Computed values

Within r2SCAN meta-GGA, SnZn4S5 [No. 44] is found to have a lowest ω_opt(Γ) (< 0 if imaginary) of 27.79 cm⁻¹.
CaAg4Zn2 [No. 139] was studied in DFT (PBEsol), where its lowest ω_opt(Γ) (< 0 if imaginary) equals 54.18 cm⁻¹, its phonon-limited basal-plane resistivity at room temperature equals 11.31 uOhm cm, its 300 K lattice-scattering resistivity along c equals 10.46 uOhm cm, its λ_e-ph equals 0.347 and its electron mean free path (EMFP) at room temperature equals 11.82 nm.
silicon diselenide [No. 122] (at 3 GPa) was studied in r2SCAN meta-GGA, where its volume equals 24 A^3/atom. Experiment gives SiSe2 (Ibam) at ambient pressure a volume of 28.25 Å³/atom (diffraction).
Within DFT-LDA, half-Heusler ZrIrSb (-1.2% biaxial strain in the (001) plane) is found to have a volume of 20 A^3/atom.